Simulation summary

| Compound | Symmetry | Case | experiment | Functional | Remark | Result |
|---|---|---|---|---|---|---|
| CdCo2F6 | P-31m | - | - | MACE-MPA-0 (machine-learned potential) | - | modulus of rigidity (Hill average) 27.79 GPa; Young's modulus (Voigt–Reuss–Hill average) 74.24 GPa; C11 114.9 GPa; C12 61.39 GPa; C13 61.43 GPa; C33 86.87 GPa |
| TaRuRh2 | P4/mmm | - | - | r²SCAN | - | unit-cell parameter a 3.847 Å; lattice parameter c 3.902 Å |
| Hf3IrAl3Si2 | P31m | Sb substituting for Si, 1 in 6 | - | GGA-PBEsol | - | density of states within about 0.4 eV of the Fermi energy 0.611 states/eV per atom |
| Mg2NiAg | P4/mmm | neutral Ni vacancy, 32-atom cell, from the pure elements | - | SevenNet-l3i5 (machine-learned potential) | - | formation energy 0.6 eV |
| AgAuPdY(100) | I-4m2, tetragonal | 8.3 Å film | - | GGA-PBEsol | - | density of states within about 0.2 eV of the Fermi energy 0.700 states/eV per atom |
| GeLiPdSc(110) | F-43m, cubic | 4.4 Å film | - | HSEsol | doubtful: it includes the strain energy of another functional's geometry | surface energy per unit area 1.3 J/m2 |
| BaCuSr | P1, triclinic | Zn substitutional on Cu (site 2 of 2), 1 in 12 | - | r²SCANh | - | maximum local spin moment 0.108 Bohr magnetons |
| ZrTiTa2Si8 | Pmm2 | Pb substituting for Ti, 1 in 4 | - | GGA-PBEsol | - | ΔE_sub 6.1 eV |
| FeMo3S4 | P-1, triclinic | - | volume = 16.79 Å³/atom (diffraction) | MACE-MPA-0 (machine-learned potential) | - | volume 17 A^3/atom |
| B2 InRh | - | - | - | HISS | - | density of states within about 0.4 eV of the Fermi energy 0.366 states/eV per atom |
| Ag4Al2La(100) | I4/mmm, tetragonal | 3.5 Å film | - | r²SCAN | doubtful | work function Φ 4.2 eV |
| AgCuSn | F-43m, cubic | In substitutional on Ag, 1 in 8 | - | r²SCAN | - | density of states within about 0.4 eV of the Fermi energy 0.356 states/eV per atom |
| AlInLa14 | P4/mmm, tetragonal | neutral native In interstitial, 32-atom cell, from the pure elements | - | HSE | doubtful: it includes the strain energy of another functional's geometry | formation energy -0.1 eV |
| In6La5Y | C2/m, monoclinic | - | - | HSE | - | density of states within about 0.4 eV of the Fermi energy 0.460 states/eV per atom |
| As3Nb5P3Ta | Imm2, orthorhombic | neutral Nb vacancy (site 2 of 5), 48-atom cell, from the pure elements | - | GGA-PBEsol | - | formation energy 4.3 eV |
| BiSe3Sn | P21/m, monoclinic | - | - | DFT-LDA | - | calculated bandgap energy 0.0 eV |
| Hf2SnSiO8 | Imm2 | - | - | SevenNet-l3i5 (machine-learned potential) | - | volume 11 A^3/atom |
| GaInSTe | Pm, monoclinic | - | - | r²SCAN+D3(BJ) | - | formation energy from the elements -0.5 eV atom⁻¹ |
| GeO8SiSn2 | Imm2, orthorhombic | neutral O vacancy (site 1 of 4), 36-atom cell | - | DD-RSH-CAM | - | calculated widest band gap in the vicinity of the Fermi level 3.838 eV; calculated gap between the highest occupied and lowest unoccupied levels 3.838 eV |
| Zr3Co2PdAl3 | P31m | neutral Pd-on-Al antisite, 27-atom cell | - | r²SCAN | - | density of states within about 0.4 eV of the Fermi energy 0.631 states/eV per atom |
| CSb2Sc2Y2(100) | I4/mmm, tetragonal | 8.9 Å film | - | GGA-PBEsol | - | surface energy per unit area 1.2 J/m2 |
| C3Ga2Ge3InV3 | - | 2D form | - | WC | - | density of states within about 0.4 eV of the Fermi energy 0.519 states/eV per atom |
| Bi6CaSr | P4/mmm, tetragonal | In substitutional on Bi (next to 8 Bi and 4 Sr), 1 in 24 | - | AM05 | doubtful: it includes the strain energy of another functional's geometry | ΔE_sub 0.1 eV |
| La2Au3AgAl4 | C222 | In substituting for Al (site 2 of 3), 1 in 12 | - | r²SCAN+SOC | - | ΔE_sub 0.4 eV |